DFT results

According to PW91, InGa2AlP4 [Pm] (remark: doubtful: it includes the strain energy of another functional's geometry) has a heat of formation of -0.4 eV atom⁻¹.
According to DFT (PBEsol), the (110) face of B2 ZnCu (6.2-Å-thick slab) has a DOS within ~0.2 eV of E_F of 0.377 states/eV per atom.
According to PBE+D3, the (112̄0) face of Ga₅P₂As₃ [R3m] (8.0-Å-thick slab) (remark: doubtful: it includes the strain energy of another functional's geometry) has a surface energy per unit area of 0.8 J/m^2.
At the HSE06@PBE level, the (100) face of ZrSiO₄ [I4̄m2] (3.8-Å-thick slab) shows a calculated band gap of 5.5 eV. Measurements on bulk ZrSiO4 (I41/amd) find a band gap of 7.1 eV (estimate from synchrotron-excited luminescence spectra).
At the EAM (force field) level, the (110) face of MoWTa [I4mm] (11.2-Å-thick slab) shows a surface energy per unit area of 2.2 J/m^2.
According to DFT (PBEsol), SnVH [P6̄m2] has a Debye temperature Θ_D from the average sound velocity of 435.6 K.
According to r2SCAN meta-GGA, the (010) face of TiO₂ [Pnma] (7.5-Å-thick slab) has an ionization energy of 8.1 eV. Experiment gives TiO2 (phase not stated) an ionisation energy of 7.3 eV.
At the PBE+D3(BJ) level, Bi₂SeS₂ [Pm] shows a V/N of 26 Å3/atom.
At the rSCAN level, a Ge atom occupying a Ga lattice site (next to 1 Ga, 1 S and 2 Te) in a sheet of Ga₄Te₂SeS (Ge doping level: 25%) shows a calculated largest gap near E_F of 0.562 eV and a calculated energy of the lowest unoccupied state relative to the highest occupied state of 0.000 eV.
At the r2SCAN meta-GGA level, a neutral Sn-on-Ge antisite in Sn2GeSi5 [Amm2] (32-atom cell) shows an average outward displacement of the defect's nearest neighbors of 0.133 angstrom and a largest displacement of a host atom of 0.141 angstrom.
According to DFT (PBE), Zr₂GeSiO₈ [I4̄] (remark: doubtful: it includes the strain energy of another functional's geometry) has a heat of formation of -2.8 eV atom⁻¹.
According to DFT (PBEsol), GaNaS₂ [I4̄2d] has a lattice parameter a of 6.354 angstrom and a lattice parameter c of 9.046 angstrom.
According to r2SCAN meta-GGA, a nanosheet of WSSe [P3m1] (layer count 3) (remark: doubtful) has an ionization energy of 5.8 eV.
According to DFT (PBE), a neutral O vacancy (next to 2 Co, 3 Na and 1 Sn) in Na2CoSnO4 [C2/m] (32-atom cell) has a net spin magnetisation per cell of 12 μB and a largest local magnetic moment (spin contribution) of 2.492 μB.
According to PBE+D3, a nanosheet of GaIn₃Te₂Se₂ [Cm] (1L) has a calculated smallest direct gap of 1.262 eV.
At the PBE+D3(BJ) level, a sheet of SbBr3 [C2/m] (1 layer) shows a CBM depth below vacuum of 4.2 eV.